Simulation summary

crystal  symmetry  case  method  remark  result  measured
orthorhombic NiPd2  Pnma  ferromagnetic  DFT-PBEsol  -  DOS within ~0.4 eV of EF 1.519 states/eV per atom; electron spin polarization in an energy window around EF -45.89 %; maximum site-projected spin moment 0.805 μB  -
hexagonal AlPdLa  P-6m2  -  rSCAN  -  volume 23.6 Å^3/atom  -
SrPtAg4  P-6m2  -  SevenNet-l3i5 (machine-learned potential)  -  B0 74 GPa  -
orthorhombic W3TaS4Se4  Imm2  -  r2SCAN+D3(BJ)  -  lattice parameter a 3.273 Å; unit cell dimension b 25.42 Å; c 5.663 Å; ρ_calc 8.294 g cm⁻³; average nearest-neighbour interatomic distance 2.456 Å  -
rhombohedral GaRhV3Nb3  R3  -  PET-OMat-S (machine-learned potential)  -  volume 15.6 Å^3/atom  -
trigonal CdBa2S3  P-3m1  -  DFT-r2SCAN  -  VRH shear modulus G 13.70 GPa; aggregate Young's modulus Y (VRH) 37.84 GPa; C11 67.23 GPa; C12 52.37 GPa; C13 39.15 GPa  -
monoclinic C6H14S5  C2  at 3 GPa  HSE06+D3  -  ρ_calc 1.668 g cm⁻³; average nearest-neighbour interatomic distance 1.202 Å; mean first-shell distance ⟨R⟩ for the S site 1.344 Å  -
rhombohedral Cd6PbS7  R3m  -  DFT-r2SCAN  doubtful  directional harmonic mean hole mass ⟨1/mh*⟩⁻¹ 0.566 m_e  -
monoclinic GeF4  C2/c  +2% equibiaxial strain in (010)  GAM  -  conduction-band effective mass 0.76 m_e  -
monoclinic PtWS3Se  Pm  -  rev-vdW-DF2  -  DOS within ~0.2 eV of EF 0.440 states/eV per atom  -
rhombohedral GaFe3Mn2S8  R-3m  -  DFT-r2SCAN  doubtful: the cell isn't fully relaxed  volume 17.3 Å^3/atom  -
monoclinic Ga4N3F3  Cm  -  SevenNet-0 (machine-learned potential)  -  volume 11.6 Å^3/atom  -
orthorhombic ordered K0.5Na0.5TaO3  Amm2  at 5 GPa  PET-OMat-S (machine-learned potential)  -  volume 12.5 Å^3/atom  -
orthorhombic Ni3MnSe2S2  Cmm2  -  MS1  -  DOS within ~0.2 eV of EF 0.582 states/eV per atom  -
rhombohedral RhKSe2  R-3m  +2% uniaxial deformation along [0001], cell otherwise fixed  MVS  -  directional harmonic mean hole mass ⟨1/mh*⟩⁻¹ 1.326 m_e  -
UCoP2  P4/nmm  +3% uniaxial strain along [001]  DFT-PBEsol  -  lattice parameter a 3.611 Å; ρ_calc 9.771 g cm⁻³; average nearest-neighbour interatomic distance 2.456 Å; shortest U–X distance (X in the first shell) 2.808 Å; d_max from U to its first coordination shell 3.066 Å; avg. transverse strain εT -0.965 %  -
cubic IrTa  Pm-3m  -  DFT-PBEsol  -  heat of formation -0.25 eV per atom  -
monoclinic ordered Ge0.5Sn0.5SSe  Cm  -  r2SCAN+D3(BJ)  -  heat of formation -0.36 eV per atom  -
Sr4Mg4SnPb3  Pm  -  LAK  doubtful: it includes the strain energy of another functional's geometry  heat of formation -0.46 eV per atom  -
monoclinic TaMoTiC3  C2/c  -  DFT (LDA)  doubtful: it includes the strain energy of another functional's geometry  total-energy difference E − E(ordered Imm2) -0.554 meV atom⁻¹  -
hexagonal GaIr  P63/mmc  -  DFT-HSE06  -  heat of formation -0.29 eV per atom  GaIr (Pm-3m): formation enthalpy = -86.6 kJ/mol (298 K, direct synthesis calorimetry)
orthorhombic PdBaF5  Immm  -  DFT-PBEsol  -  DOS within ~0.2 eV of EF 0.085 states/eV per atom  -
Co6IrGe4  P3m1  -  PBEsol+DMFT  -  highest long-lived on-site d-electron moment in the paramagnetic (PM) phase 0.785 μB; maximum instantaneous local moment of a d shell 1.597 μB; m*/m_band 1.746  -
orthorhombic Pb3O4  Pbam  uniaxial strain ε = +1% along [100]  SOGGA11  -  conduction-band effective mass 0.57 m_e  -
orthorhombic Zn5Ti3  Pmmm  -  PET-OMat-S (machine-learned potential)  -  B0 102 GPa  -
monoclinic NaSeO2F  P21/m  -  PBEsol0  -  calculated lowest direct bandgap 6.353 eV  -
tetragonal Al5Zn3Sr2  P-4m2  -  PBEsol+D3(BJ)  doubtful: it includes the strain energy of another functional's geometry  heat of formation -0.22 eV per atom  -
CaY3In8  R3m  -  DFT-r2SCAN  -  ρ_calc 6.659 g cm⁻³; average nearest-neighbour interatomic distance 3.157 Å; lattice parameter a 6.011 Å; c 29.30 Å; average In-site bond length (6 nearest neighbors) 3.000 Å  -
tetragonal Zn3FeLu4  P4/mmm  using the Sc4FeZn3 cell parameters  DFT-PBEsol  -  calculated band gap 0.00 eV  -
tetragonal NbSrNO2  P4/mmm  -  vdW-DF  -  volume 13.9 Å^3/atom  -
orthorhombic ordered Ga0.8Al0.2As0.6Sb0.4  Imm2  -0.75% equibiaxial strain in (100)  DFT-HSE06  -  volume 24.9 Å^3/atom  -
triclinic PtHf3Se8  P1  -1% equibiaxial strain in (001)  M06-SX  -  calculated lowest direct bandgap 1.381 eV  -